At the HSE06 level, Y2ZrIn2 [Immm] shows a calculated bandgap of 0.00 eV.

At the HSE06 level, AgAlS2 [P3m1] (+1% biaxial strain in the (10-10) plane, other dimensions held) shows a calculated bandgap of 2.71 eV. In the lab, unstrained AgAlS2 (I-42d) shows a band gap of 3.13 eV (single crystal, room-temperature gap).

At the HISS level, ordered MnIn$_{0.5}$Ga$_{0.5}$ [No. 123] shows a calculated bandgap of 0.00 eV.

At the HISS+SOC level, NiAs-type MgTe [No. 194] shows a calculated bandgap of 1.54 eV. Experimentally, MgTe (phase not stated) has a band gap of 3.49 eV.